How well do first-principles methods describe Zr2Ga3 (Fdd2)?

Volume: calculated: r²SCAN+rVV10 17.78 Å³/atom; PBEsol 17.55 Å³/atom; r2SCAN 17.94 Å³/atom | experiment: 17.85 Å³/atom (diffraction)